DFT results

crystal; space group; theory; calculated VBM–CBM gap [eV]; measured
LiZn2Mn3O8; C2/m; HSE06 hybrid DFT; 1.85; -
Hf2NbPd; P4/mmm; r2SCAN meta-GGA; 0.00; -
Ba5In4S7Te4; Imm2, #44; HSE06 hybrid DFT; 2.05; band gap = 2.13 eV (optical absorption edge)
Nb4VW3; Pmmm, #47; r2SCAN meta-GGA; 0.00; -
Co3Li2N3Na3; P-62m, #189; HSE06 hybrid DFT; 0.91; -
FrRb2At3; P-3m1; HSE06 hybrid DFT; 3.85; -
Mg2Hg2RuO6; C2/m; HSE06 hybrid DFT; 2.28; -
PdTeO3; P21/m; HSE06 hybrid DFT; 2.05; -
BaHSbZn; P4/nmm, #129; HSE06 hybrid DFT; 0.00; -
La5SbTe4; I4/mmm, #139; r²SCAN+rVV10; 0.00; -
Ba2Zn6Sn3; P-62m; r2SCAN meta-GGA; 0.00; -
PdTiZn2; F-43m, #216; r2SCAN meta-GGA; 0.00; -
AgAs2Pd7; I4/mmm, #139; r2SCAN meta-GGA; 0.00; -
Al2CrFe3; Cmmm, #65; r2SCAN meta-GGA; 0.00; -
BaIn2P2; P63/mmc, #194; HSE06 hybrid DFT; 0.79; -
CuO9P3; P212121, #19; HSE06 hybrid DFT; 2.31; -
CoCr4GaS8; F-43m, #216; HSE06 hybrid DFT; 0.80; -
Cl2I2K2Mn; C2/m, #12; HSE06 hybrid DFT; 4.53; -
GaRhSr4; C2/c, #15; r2SCAN meta-GGA; 0.00; -
SnTe3Th; P21/m, #11; HSE06 hybrid DFT; 1.05; -
CrO6TaTi; P-31c, #163; HSE06 hybrid DFT; 3.48; -
Ag2GeS3SeSr; P1, #1; HSE06 hybrid DFT; 1.25; -
S6ScTi3; P-1, #2; HSE06 hybrid DFT; 0.95; -
CuAu-type BiNa; -; r²SCAN+rVV10; 0.00; band gap = 0 eV (L1_0, a metal, no gap)